Computed values

1. Be1 S3 Zn2(11-20) surface (space group P3m1), 3.7 Å thick film: DFT (LDA) (remark: doubtful: it includes the strain energy of another functional's geometry) surface energy 0.5 J/m2
2. Bi1 I2 Mn2 Sb1 Se4 (space group Cm): DFT-PBEsol calculated band gap 0.3 eV
3. CdZnTe2 (space group P3m1): HSE06@PBE calculated band gap 1.4 eV
4. N3 Ti1 Zr2(001) surface (space group Immm), 18.9 Å thick film: DFT-PBEsol work function 3.0 eV
5. Ge1 N8 Si2 Sn3 (space group Pm): PW91 (remark: doubtful) hole mass (harmonic mean over directions) 9.070 m_e
6. ferroelectric LiTaO3 (space group R3c), W_Ta center, 1 of 8 replaced: DFT-PBE calculated widest gap near the Fermi level 2.905 eV, calculated gap between filled and empty levels 0.000 eV; vs expt.: undoped LiTaO3 (R3c): band gap = 4.8 eV (powder, UV-vis diffuse reflectance)
7. Mo1 P2 Ti1(010) surface (space group Imm2), 4.9 Å thick film: DFT-PBEsol (remark: doubtful: the average over energy may be far from the value at the Fermi level itself, and can even change the other way) density of states within about 0.2 eV of the Fermi level 0.772 states/eV per atom
8. Ga1 N5 Sr6 (space group P63/mcm), C_N center (3-fold site), 1 of 10 replaced: DFT-PBE substitution energy 2.9 eV
9. ScNb2VB4 (space group Amm2), (010) surface, 8.3 Å film: DFT-r2SCAN surface energy 3.3 J/m2
10. Pd (space group Fm-3m), neutral Pd vacancy, 27-atom cell: DFT-r2SCAN (remark: doubtful) density of states within about 0.4 eV of the Fermi level 1.514 states/eV per atom
11. Cd1 S2 Zn1 (space group P3m1), neutral Cd_Zn center, 36-atom supercell, referenced to the pure elements: DFT-PBEsol defect formation energy 0.3 eV
12. Mo1 Se1 Te3 W1 (space group P3m1): rev-vdW-DF2 lattice constant a 3.474 Å, lattice constant c 13.83 Å
13. Al1 F4 K1 (space group P4/mbm), neutral Vac_Al center, periodic cell with 24 atoms: PBE+D3 calculated widest gap near the Fermi level 5.884 eV, calculated gap between filled and empty levels 0.523 eV
14. B1 AlN: DFT-PBEsol calculated band gap 4.5 eV; vs expt.: AlN (wurtzite, P63mc): band gap = 6.2 eV (300 K, direct)
15. P1 V1 Zr1 (space group Pnma): DFT-PBEsol density of states within about 0.4 eV of the Fermi level 0.500 states/eV per atom
16. Bi1 F4 Tl1 (space group P21), neutral Tl_Bi center, 24-atom supercell, referenced to the pure elements: AM05 (remark: doubtful: it includes the strain energy of another functional's geometry) defect formation energy 2.3 eV